formula, space group, case, method, result, experiment
monoclinic Sn₂KSe₄, No. 8, -, hybrid DFT (HSE06), unit-cell parameter a 6.592 Å; unit cell dimension b 19.21 Å; c-axis length 7.569 Å; density 4.123 g/cm^3; average nearest-neighbour interatomic distance 2.638 Å; conventional unit-cell parameter β 95.18 deg, "a = 6.436, b = 18.934, c = 7.417 Å (crystal structure refinement, on the paper's own axes); Sn2KSe4 (monoclinic): density 4.38 g/cm³ (single crystal, calculated from X-ray cell)"
trigonal Cd₂MgSSe₂(112̄0) slab, No. 156, d_slab = 7.8 Å, hybrid DFT (HSE06), "calculated direct gap E_g,dir 2.409 eV", -